DFT results

Formula  Symmetry  Case  Functional  Remark  Result  expt.
alpha-cristobalite GeO2  P41212  +1.5% uniaxial strain along [100]  PBEsol  without LO-TO splitting  highest Γ-point phonon frequency 913 1/cm  unstrained GeO2 (rutile, P42/mnm): highest zone-centre phonon = 870 cm⁻¹ (single crystal, nonpolarized backscattering Raman)
sulfur trioxide  No. 14  (010) plane strained biaxially by +3%  TM  -  calculated electronic band gap 5.67 eV  -
Cd1 Mo1 O8 Sr1 W1  No. 82  -  PBEsol  -  bulk modulus K 84 GPa  -
Mg3YZn4  P4/mmm  -  PBEsol  -  E_f -0.18 eV per atom  -
Ba1 Ca1 La4 Mg6  No. 139  -  PET-OMat-S (machine-learned potential)  -  bulk modulus K 27 GPa  -
Ge1 Si1  No. 199  in the unit cell of SiSn  PBEsol  -  mean distance to the closest neighbouring atom 2.436 angstrom; mean distance d_avg of the 4 nearest atoms from the Ge site 2.561 angstrom  -
VWMoRu  F-43m  -  PBEsol  -  C44 117.2 GPa; Hill-averaged Poisson ratio 0.316; longitudinal wave speed cL in a polycrystal 5.995 km s⁻¹; vt (polycrystal) 3.112 km s⁻¹; Debye temperature (elastic) 426.4 K  -
Ba2 S6 Sn1 Ti1  No. 148  -  PET-OMat-S (machine-learned potential)  -  maximum phonon frequency at Γ (simulation cell) 343.7 1/cm  -